Task: estimate the r²SCAN+rVV10 result for C20H36N6NiS2 (P-1, triclinic).
Answer: electron effective mass at 3° from the c axis 34 mₑ

Q: What does DFT (r2SCAN) give for LaPt5Si2 (Immm)?
A: The L* value is 77, the a* coordinate in CIELAB color space is 2, the colour coordinate b* is 2 and the chroma in the CIE L*a*b* colour space is 3.

Q: What does r²SCAN+rVV10 give for C5H5Br5 (P2_1/c, monoclinic)?
A: The average volume per atom is 16.0 Å3/atom.
In the lab, it shows a volume of 16.50 Å³/atom (150 K, diffraction).

Task: estimate the DFT (r2SCAN) result for Ag2Al2Y (I4/mmm, tetragonal).
Answer: worst-axis ρ0λ 13.2 ×10⁻¹⁶ Ω m²

Q: What does DFT (r2SCAN) give for CrHfIr2 (P4/mmm, tetragonal)?
A: The interband ε2 averaged over 800–2500 nm is 28.

Task: estimate the DFT (r2SCAN) result for Bi12O20Sn (I23, cubic).
Answer: m*_DOS (electrons) 1.5 mₑ, effective density of states in the conduction band at 300 K 4.6e+19 cm^-3, energy of the next conduction band above the lowest one 0.00 eV, mh* 1.4 mₑ, effective hole mass for density of states calculations 2.5 mₑ and effective valence band density of states (300 K) 1e+20 cm^-3

Q: What does DFT (r2SCAN) give for ScHfRuRh (F-43m)?
A: The reflectance dip wavelength is 420 nm and the reflectance at the dip is 36 %.

Task: estimate the r²SCAN+U result for Br6FrU (R-3m, rhombohedral).
Answer: maximum spin moment within an atomic sphere 1.25 μB

Task: estimate the DFT (r2SCAN) result for Mg2IrGe2 (P4/mbm).
Answer: L* value 72, a* coordinate in CIELAB color space 0.00, colour coordinate b* -1 and chroma in the CIE L*a*b* colour space 1

Task: estimate the DFT (r2SCAN) result for Pd2RhS2 (Ibam).
Answer: average volume per atom 15.5 Å3/atom

Q: What does DFT (r2SCAN) give for ordered CaMgGe0.5Si0.5 (P4mm, tetragonal)?
A: The average Bader volume of Ca is 15.8 Å^3, the average Bader volume of Mg is 7.0 Å^3, the average Bader volume of Ge is 47.4 Å^3 and the average Bader volume of Si is 47.6 Å^3.

Task: estimate the DFT (r2SCAN) result for Bi3CaO13P3 (P2_1/m, monoclinic).
Answer: m*_DOS (electrons) 2.0 mₑ, effective density of states in the conduction band at 300 K 7.1e+19 cm^-3, energy of the next conduction band above the lowest one 0.76 eV, mh* 2.4 mₑ, effective hole mass for density of states calculations 4.1 mₑ and effective valence band density of states (300 K) 2.1e+20 cm^-3

Task: estimate the r²SCAN+U shifted to the HSE06 gap result for GeMoO6Zr (P4_2nm, tetragonal).
Answer: static index of refraction (electronic only) 2.26, optical dielectric constant 5.10, real refractive index (589 nm) 2.25, birefringence Δn at long wavelengths 0.110, optical birefringence at 589 nm 0.031 and direct absorption onset at α = 1 μm⁻¹ 1.87 eV

Q: What does DFT (r2SCAN) give for O2Si (C2/m, monoclinic)?
A: The electron effective mass at 3° from the normal to the ab plane is 0.62 mₑ and the electron effective mass perpendicular to that direction is 0.67 mₑ.

Task: estimate the DFT (r2SCAN) result for AlAuTi (F-43m, cubic).
Answer: E_form -0.51 eV atom⁻¹

Task: estimate the hybrid DFT (HSE06) result for MgCdTe2 (P-4m2).
Answer: calculated band gap 2.37 eV